First-principles data

According to Stillinger-Weber (force field), Hg3Zn4Se7 (#119) has a compression modulus of 59 GPa.
At the vdW-DF-cx level, Ba4SiGeS4Se4 (#6) shows a calculated lowest direct band-gap energy E_dir of 2.171 eV.
According to DFT-HSE06, Zn2Hf2BiSb (#74) has an average volume per atom of 21.8 Å3/atom.
At the Stillinger-Weber (force field) level, β-gallium nitride (+2% (110) biaxial strain) shows an average volume per atom of 11.8 Å3/atom. Experimentally, unstrained GaN (P63mc) has a volume of 11.52 Å³/atom (diffraction).
At the MACE-MPA-0+D3(BJ) (machine-learned potential) level, CsRbH4N2 (#6) shows an average volume per atom of 16.6 Å3/atom.
According to r2SCAN+SOC, SrPdAs (#194) (with the lattice vectors of SrPdP) has a calculated E_gap of 0.00 eV.
At the MACE-MPA-0 (machine-learned potential) level, MgRuSn2O6 (#12) shows an average volume per atom of 12.1 Å3/atom.
According to rev-vdW-DF2, ZrNH (#216) (remark: without LO-TO splitting) has a highest phonon wavenumber at q = 0 (without LO–TO splitting) of 1166 1/cm.
At the DFT-HSE06 level, Ta3ZrW2 (#123) (ε_[001] = +2%, uniaxial) (remark: without LO-TO splitting) shows a highest phonon wavenumber at q = 0 (without LO–TO splitting) of 186 1/cm.
According to LAK, CdSiP2 (I-42d) (remark: doubtful: it includes the strain energy of another functional's geometry) has a ΔE_f of -0.30 eV/atom. Experiment gives it a formation enthalpy of -0.2819 eV/atom.
At the DFT-PBEsol level, LiLaOS (#129) (remark: doubtful: two programs disagree under PBEsol) shows a κ_ph ∥ c at 300 K of 3.357 W m-1 K-1.
According to LDA (VWN), AlB2P3 (#156) (ε_[0001] = -1.5%, uniaxial) has a calculated lowest direct band-gap energy E_dir of 1.504 eV.
According to Stillinger-Weber (force field), HgZn4S3Te2 (Imm2) has an average volume per atom of 24.2 Å3/atom.
According to PET-OMAD-S (machine-learned potential), CaAuZn2Si (#107) (under uniaxial strain of -3.6% in the [100] direction, other dimensions fixed) has an energy difference ΔE with respect to the unstrained lattice of 9.032 meV per atom and a longitudinal stress in uniaxial tension (+) or compression (−) of -4.480 GPa.
At the DFT-r2SCAN level, BaScCu2Ge2 (#164) shows an average volume per atom of 20.7 Å3/atom.
At the r2SCAN+rVV10 level, Ti2Ni2GeSi (#99) shows a ΔE_f of -0.74 eV/atom.